* Ta2GeSi3 (P4mm): r²SCAN modulus of rigidity 148 GPa, elastic modulus (E) 350 GPa
* ZrTiNb2O6N2 (P-1): a fit to the RPA's screening (on r²SCAN's bands) screening parameter μ 1.45 Å⁻¹
* zirconium(IV) selenide (R-3m, #166): HSE06 theoretical Eg (direct) 1.83 eV [expt.: ZrSe2 (P-3m1): smallest direct gap 1.61 eV]
* Ni3ZnN (P63/mmc, #194): r²SCAN mass density 8.14 g/cc, formation energy ΔEcp relative to the most competing phases 83 meV atom⁻¹, atomisation energy per atom 4.13 eV atom⁻¹, N(EF) 0.61 per eV per atom
* Ba2HgSi (Fm-3m): HSE06 theoretical Eg (direct) 0.40 eV
* zirconium(III) nitride (P-3m1, #164): PBEsol mass density 7.41 g/cc, formation energy ΔEcp relative to the most competing phases 37 meV atom⁻¹, N(EF) 0.28 per eV per atom [expt.: ZrN (Fm-3m): density 7290 kg/m³ (theoretical pore-free density)]
* Mg4VS5 (I4/m, #87), temperature: 300, grain: 20: Boltzmann equation in r²SCAN+rVV10 (remark: without scattering by spins) orientation-averaged phonon thermal conductivity at 300 K from r²SCAN Boltzmann transport calculations 15.01 W/m-K, lattice thermal conductivity along the least conductive direction at 300 K (BTE, r2SCAN) 14.42 W/m-K, κL anisotropy (max/min) at 300 K from the r²SCAN phonon BTE 1.12, r²SCAN+rVV10 κl,avg at T = 300 K and grain size d = 20 nm 5.8 W/m-K
* La2Ti4O11 (P31c, #159): r²SCAN theoretical energy gap 2.8 eV
* KTlRe2O8 (I-4, #82): r²SCAN εs 7
* B2 cobalt monoaluminide (211) surface: r²SCAN workfunction 4.6 eV
* cinnabar-type mercury(II) selenide (P3121, #152): HSEsol, of the electrons alone, at long wavelengths birefringence Δn 0.314, optical index n 3.068 [expt.: HgSe (F-43m): refractive index 3.46 (at 589 nm)]
* CaGe2O5 (Pbam): r²SCANh ΔHf -2.3 eV atom⁻¹
* lithium beryllium silicate (I-4, #82), temperature: 300: HSE06 lattice part of the thermal conductivity parallel to c at 300 K (Boltzmann transport theory, HSE06 hybrid DFT) 30.56 W/m-K
* Fe4Co4BeAl3Si4 (P-43m, #215): r²SCAN mass density 6.66 g/cc, formation energy ΔEcp relative to the most competing phases 16 meV atom⁻¹, atomisation energy per atom 4.82 eV atom⁻¹, N(EF) 0.13 per eV per atom
* Cs2Li2HfO4 (001) surface (P42/mcm, #132): r²SCAN ionization potential 3.6 eV
* BeIn2S4 (Fd-3m, #227): HSE06 theoretical Eg (direct) 2.30 eV, mass density 4.42 g/cc, formation energy ΔEcp relative to the most competing phases 103 meV atom⁻¹
* FeSn2GeS4 (P1, #1): r²SCAN B0 65 GPa
* La2Ni2In (P4/mbm, #127): r²SCAN B0 67 GPa
* Pr2ZnNiO6 (P21/c, #14), element: Ni: r²SCAN, harmonic 1D u_rms(Ni) at 298 K (r2SCAN) 0.054 Å
* BaPt5 (10-10) surface (P6/mmm, #191): r²SCAN workfunction 3.0 eV
* KLaP2Se6 (P21/c, #14): r²SCAN+rVV10 volume 27 Å³/atom
* Ta4WPd3Se (P4/nmm, #129): Meep, on r²SCAN WGP extinction ratio at 248 nm 34.7 dB, WGP transmittance at 248 nm 46 %
* Rb2GaAlSn4 (P21, #4): r²SCAN volume 31 Å³/atom
* Ca3Bi2Te6 (R-3m, #166): HSE06 theoretical Eg (direct) 1.35 eV
* CuPd3O4 (021) surface (Cmmm, #65): r²SCAN+rVV10 surface formation energy 1.4 J/m²
* pyrochlore lead pyrotantalate: r²SCANh, of the electrons alone, at long wavelengths birefringence Δn 0.000, optical index n 2.405
* Mg3VS4 (P63/mmc, #194): r²SCAN+rVV10 cutoff MFP giving half of the total lattice thermal conductivity at 300 K by the BTE with the r2SCAN meta-GGA 20.6 nm, proportion of heat-carrying phonon scattering due to four-phonon interactions in an r2SCAN BTE calculation at 300 K 8.0 %
* NaSmRhTaO6 (P21/m, #11): r²SCAN volume 12 Å³/atom
* HgSe2 (P3121, #152): r²SCAN+rVV10 volume 26 Å³/atom
* Rb4Mg3Hg3Te8 (P-1, #2): Boltzmann equation in r²SCAN+rVV10 r2SCAN BTE mode-averaged phonon linewidth normalized by frequency at 300 K 20.42 %
* CaInSn2 (110) surface (P4/mmm, #123): r²SCAN workfunction 3.9 eV
* Ni3GaH (Pm-3m, #221): r²SCAN theoretical energy gap 0.0 eV